At the r²SCAN level, orthorhombic BeO (No. 36) shows a mean atomic volume of 7 A^3/atom. In the lab, BeO (P63mc) shows a volume of 6.90 Å³/atom (diffraction).
According to r²SCAN, cubic NH4H (No. 216) has a mean atomic volume of 9 A^3/atom.
According to r²SCAN, RbSnS2 (R-3m) has a D_calc of 4.11 g/cc, a decomposition energy (negative if stable) of 160 meV/atom, a cohesive energy (E_coh) of 3.27 eV atom⁻¹ and a D(EF) of 0.91 per eV per atom.
According to r²SCAN, tetragonal GaNi6Se2 (No. 107) (remark: the magnetic order is undecided) has a largest atom-resolved magnetic moment of 0.27 Bohr magnetons, a spontaneous magnetization of 0.02 T, an absolute value of the spin polarization at EF of 12 % and an energetic preference for ferromagnetism over the lowest-lying alternative ordering of 0.0 meV per magnetic atom.